ordered GaP<sub>0.6</sub>As<sub>0.2</sub>Sb<sub>0.2</sub> [Cm] was studied in LAK, where its computed E<sub>gap</sub> equals 0.40 eV. TiTaN<sub>2</sub> [Imm2] was studied in optB88-vdW, where its V/N equals 10.4 Å^3/atom. Within PBE, hexagonal BaBr<sub>2</sub> [P-62m] is found to have a mass density of 4.719 g cm⁻³, a mean nearest-neighbour (NN) spacing of 3.333 Å, a unit cell dimension a of 8.575 Å, a c lattice constant of 4.925 Å and an average Br-site bond length (first coordination sphere) of 3.613 Å. In the lab, BaBr2 (C23, Pnma) shows a density of 4.781 g/cm³. Within PBE, Ru2NiAl [Fm-3m] (at 2 GPa) is found to have a computed E<sub>gap</sub> of 0.00 eV. Within LDA (VWN), δ2-MoN (+0.5% biaxial strain in the (0001) plane) is found to have a computed E<sub>gap</sub> of 0.00 eV. Measurements on unstrained MoN (phase not stated) find a band gap of 0 eV (a metal, no gap). CrSc<sub>2</sub>O<sub>5</sub> [Cmc2<sub>1</sub>] was studied in PBE+U, where its unit cell dimension a equals 3.834 Å, its b lattice parameter equals 10.16 Å and its c lattice constant equals 10.33 Å. Within PBEsol, Ni<sub>5</sub>Pd<sub>3</sub> [P2/m] (+0.75% shear strain between [100] and [010]) is found to have an electronic density of states near the Fermi level (within about 0.2 eV) of 1.601 states/eV per atom, a degree of spin polarisation around E<sub>F</sub> of -75.63 %, a highest spin magnetic moment among all atomic sites of 0.772 Bohr magnetons, an elastic strain energy of 0.226 meV per atom and a τ of 0.792 GPa. half-Heusler BiCoHf [F-43m] was studied in PET-OMat-S (machine-learned potential), where its V/N equals 19.8 Å^3/atom. ZrLa<sub>2</sub>N<sub>2</sub>S<sub>2</sub> [P-6m2] was studied in vdW-DF-cx (remark: doubtful: it includes the strain energy of another functional's geometry), where its formation enthalpy equals -1.66 eV atom⁻¹. TlI [Pm-3m] (on the lattice of CsI) was studied in r2SCAN, where its computed E<sub>gap</sub> equals 2.44 eV. Measurements on unstrained TlI (Cmcm) find a band gap of 2.8 eV. ordered TiSi<sub>0.5</sub>Ge<sub>0.5</sub> [C2/m] (+2% biaxial strain in the (001) plane, other dimensions held) was studied in PBE, where its electronic density of states near the Fermi level (within about 0.2 eV) equals 0.608 states/eV per atom, its elastic strain energy equals 10.86 meV per atom and its mean biaxial stress (tension positive) equals 5.264 GPa. Within PBE+D3(BJ), tetragonal GeS<sub>2</sub> [I-42d] is found to have a computed smallest direct gap of 2.666 eV. Au8O3S [P-42m] (-0.8% biaxial strain in the (001) plane) was studied in PBEsol, where its electron effective mass m* equals 0.59 m0. Si [I4/mmm] (started as I4/mmm) was studied in MACE-MPA-0 (machine-learned potential), where its V/N equals 14.3 Å^3/atom. Measurements on Si (Fd-3m) find a volume of 20.02 Å³/atom (298 K, diffraction). Within PET-MAD-S 1.6 (machine-learned potential), Sn<sub>4</sub>Si<sub>3</sub>C [P3m1] is found to have a formation enthalpy of 0.66 eV atom⁻¹. Within TPSS, ZrSi7C8 [Pm] (remark: doubtful) is found to have a direction-averaged hole mass m<sub>h</sub> (harmonic mean) of 1.254 m0. Within GFN1-xTB (tight binding), Ge<sub>3</sub>C [P3m1] (+0.8% biaxial strain in the (0001) plane) is found to have a V/N of 18.8 Å^3/atom. Within r2SCAN, GaAl2As3 [I-4m2] is found to have a direction-averaged hole mass m<sub>h</sub> (harmonic mean) of 0.219 m0, a G<sub>H</sub> of 46.18 GPa, a VRH-averaged elastic modulus E of 115.0 GPa, an isotropic Poisson ratio (VRH) of 0.245 and a Vickers hardness predicted by an empirical model of 6.973 GPa. Within PBEsol, Ti<sub>4</sub>Zr<sub>3</sub>N<sub>7</sub> [C2/m] is found to have an electronic density of states near the Fermi level (within about 0.4 eV) of 0.399 states/eV per atom. Sn<sub>2</sub>PdAg<sub>5</sub> [Pmm2] was studied in revPBE (remark: doubtful: it includes the strain energy of another functional's geometry), where its formation enthalpy equals -0.09 eV atom⁻¹. ordered FeGe<sub>1.5</sub>Si<sub>0.5</sub> [Fmm2] was studied in PBE (remark: doubtful: it includes the strain energy of another functional's geometry), where its formation enthalpy equals -0.03 eV atom⁻¹. Within PBE+D3(BJ)+SOC, Pb<sub>3</sub>CGe<sub>2</sub> [I-4m2] (remark: doubtful: it includes the strain energy of another functional's geometry) is found to have a formation enthalpy of 0.84 eV atom⁻¹. WVO4 [Cmmm] was studied in LDA+U, where its electronic density of states near the Fermi level (within about 0.2 eV) equals 0.229 states/eV per atom, its degree of spin polarisation around E<sub>F</sub> equals 47.09 % and its highest spin magnetic moment among all atomic sites equals 1.829 Bohr magnetons. Within r2SCAN, cubic WSrO<sub>3</sub> (on the lattice of BaWO3) is found to have a bulk modulus of 173 GPa. Within PBEsol+U, GdOs2Si2 [I4/mmm] is found to have an electronic density of states near the Fermi level (within about 0.2 eV) of 0.557 states/eV per atom, a degree of spin polarisation around E<sub>F</sub> of -8.37 % and a highest spin magnetic moment among all atomic sites of 7.064 Bohr magnetons. PtIrO<sub>4</sub> [Cmmm] (-1% uniaxial strain along [100]) was studied in PBE, where its unit cell dimension a equals 6.370 Å, its b lattice parameter equals 6.470 Å, its c lattice constant equals 3.224 Å, its mass density equals 11.28 g cm⁻³, its mean nearest-neighbour (NN) spacing equals 1.984 Å and its minimum distance from O to its nearest neighbors equals 1.982 Å. InGa2N3 [Imm2] was studied in HSE03, where its computed E<sub>gap</sub> equals 1.45 eV. AsVSe4 [P-6m2] was studied in LDA, where its electronic density of states near the Fermi level (within about 0.2 eV) equals 0.462 states/eV per atom, its degree of spin polarisation around E<sub>F</sub> equals -20.95 % and its highest spin magnetic moment among all atomic sites equals 0.823 Bohr magnetons. Within PBE, Al<sub>3</sub>Ga<sub>3</sub>P<sub>5</sub>As [Pmm2] is found to have a V/N of 21.3 Å^3/atom. Within SCAN, gamma-Ge3N4 [Fd-3m] is found to have a V/N of 9.9 Å^3/atom. Within PET-MAD-S 1.6 (machine-learned potential), Zr<sub>2</sub>Hf<sub>2</sub>C<sub>3</sub>P [R-3m] is found to have a G<sub>H</sub> of 136.7 GPa, a VRH-averaged elastic modulus E of 330.8 GPa, an elastic stiffness constant C<sub>11</sub> of 365.9 GPa, an elastic stiffness constant C<sub>12</sub> of 94.97 GPa, an elastic stiffness constant C<sub>13</sub> of 109.6 GPa and an elastic stiffness constant C<sub>33</sub> of 352.3 GPa. Ga<sub>2</sub>NP [P3m1] was studied in PBE, where its electronic density of states near the Fermi level (within about 0.2 eV) equals 0.080 states/eV per atom.